First-principles data

1. B2 TiOs: PBEsol volume 14 Å³ per atom; vs experimental value: volume 14.47 Å³/atom (diffraction)
2. tetragonal BaCr₂As₂ (space group I4/mmm): SevenNet-0 (machine-learned potential) (remark: not the ground state) volume 22 Å³ per atom